Calculated properties

CaAg (Cmcm, #63), (001) surface, 4.6 Å film / GGA-PBEsol / density of electronic states g(E) within roughly 0.2 eV on either side of the Fermi level: 0.396 states/eV per atom
HfTiN (Cmmm, #65) / SevenNet-l3i5 (machine-learned potential) / volume: 14 Å3/atom
Ga3Al2As5 (Cm, #8), Zn(Ga) (site 1 of 3), 1 in 9 / WC (remark: doubtful: it includes the strain energy of another functional's geometry) / ΔE_sub: 0.7 eV
Al2CS (R3m) / GGA-PBEsol / theoretical bandgap: 0.0 eV
BaMn2As2 (I4/mmm, #139), Si(As), 1 in 10 / GGA-PBE (remark: not the ground state) / lattice parameter a: 3.905 Å / length of lattice vector c: 13.44 Å / ⟨d⟩ from the doped site to its 4 NNs: 2.353 Å / volume change per atom: -0.059 %
CdCl2 (R-3m, #166) / PBE+D3(BJ) / theoretical bandgap: 3.4 eV; vs measured: band gap = 6.4 eV (single crystal, near-normal-incidence reflectance)
LiFeP (P4/nmm) / revTPSS / density of electronic states g(E) within roughly 0.4 eV on either side of the Fermi level: 0.495 states/eV per atom
Ni3Sn4 (C2/m), (001) surface, 5.1 Å film / GGA-PBE / electron work function: 4.4 eV
HfSn2GeO8 (Imm2), neutral Hf-on-Sn antisite (site 1 of 2), 36-atom cell, from the pure elements / SevenNet-l3i5 (machine-learned potential) / ΔEf: -5.8 eV
NbMoS3Se (P3m1, #156), Cl(S) (site 2 of 6), 16.7% Cl / optB88-vdW / density of electronic states g(E) within roughly 0.4 eV on either side of the Fermi level: 0.567 states/eV per atom
perovskite GdScO3, (100) surface, 8.7 Å film / GGA-PBE / electron affinity χ: 2.9 eV
antifluorite Rb2S (Fm-3m), (111) surface, 13.6 Å film / HSE06@PBE / theoretical bandgap: 2.7 eV
double perovskite NaBa2ReO6 / GGA-PBEsol / static relative permittivity: 24
SrPbHfTiO6 (Pmmm) / MACE-MPA-0 (machine-learned potential) / maximum phonon frequency at Γ (simulation cell): 772.2 cm-1
CsCl-type IrGa (Pm-3m), Si substituting for Ga, 1 in 16 / GGA-PBEsol / lattice parameter a: 3.019 Å / ⟨d⟩ from the doped site to its 8 NNs: 2.557 Å / volume change per atom: -0.255 %
β-Ge3N4 (P63/m, #176), neutral v(N) (site 1 of 2), 28-atom cell / GGA-PBEsol (remark: doubtful) / net spin magnetization integrated over the cell: 0.388 μB / maximum atom-resolved spin moment: 0.042 μB
PbSnO2 (P4/nmm, #129), 2D form, 2 layers / PBE+D3(BJ) / theoretical minimum direct band gap: 2.189 eV
Li2Mg (Cmcm, #63) / SevenNet-l3i5 (machine-learned potential) / E_form: 0.0 eV atom⁻¹
TiNbN2 (I41/amd, #141), (001) surface, 8.7 Å film / PET-OMAD-S (machine-learned potential) / γ_surf: 1.1 J m-2
ScGaO3 (Cm, #8), neutral Cu(i), 30-atom cell / HSEsol / theoretical maximum bandgap in the neighbourhood of the Fermi energy: 1.396 eV / theoretical E_LUMO − E_HOMO: 0.951 eV / net spin magnetization integrated over the cell: 1 μB / maximum atom-resolved spin moment: 0.241 μB
Bi2Sb2Se3S3 (Cm, #8) / PBE+D3(BJ) / volume: 26 Å3/atom
YHfCoNi (Pmc21, #26), (010) surface, 15.4 Å film / PET-MAD-S 1.6 (machine-learned potential) / γ_surf: 1.6 J m-2
In4AlAsP3Sb (P1) / GGA-PBEsol / E_form: -0.2 eV atom⁻¹
BaSrTi2O6 (P4mm, #99), P(O) (site 2 of 4), 1 in 24 / PBEsol+U / theoretical maximum bandgap in the neighbourhood of the Fermi energy: 1.204 eV / theoretical E_LUMO − E_HOMO: 0.000 eV; vs measured: Ba0.5Sr0.5TiO3 (alloy, Pm-3m): optical gap = 3.2 eV (film, spin-coated at 8000 rpm on Si, annealed at 850 C, Tauc plot from reflectance)
2H-CuInO2, (11-20) surface, 8.3 Å film / GGA-PBEsol / average nearest-neighbor distance: 1.895 Å / slab thickness d between the centres of the outermost atoms: 6.605 Å / separation of the closest pair of atoms: 1.807 Å
MgCuO2 (P21/m, #11), In(Cu) (site 2 of 2), 1 in 8 / SevenNet-0 (machine-learned potential) / ΔE_sub: -1.7 eV
Mg3Cd2Be2ZnS8 (P2, #3) / GGA-PBEsol / volume: 20 Å3/atom
TiGeO4 (Cmmm), (010) surface, 9.6 Å film / r2SCAN meta-GGA / ionization energy: 7.8 eV
NbSi2 (P3112) / GGA-PBEsol / lattice parameter a: 4.768 Å / length of lattice vector c: 6.573 Å
CoCu4 (C2/m, #12) / EAM (force field) / bulk modulus B0: 132 GPa
spinel MgSc2S4, neutral v(Mg), 28-atom cell, from the pure elements / DFT-LDA / ΔEf: 5.1 eV
YCu4Al8 (Immm), neutral Y-on-Al antisite (14-fold site), 26-atom cell / SCAN / density of electronic states g(E) within roughly 0.4 eV on either side of the Fermi level: 0.304 states/eV per atom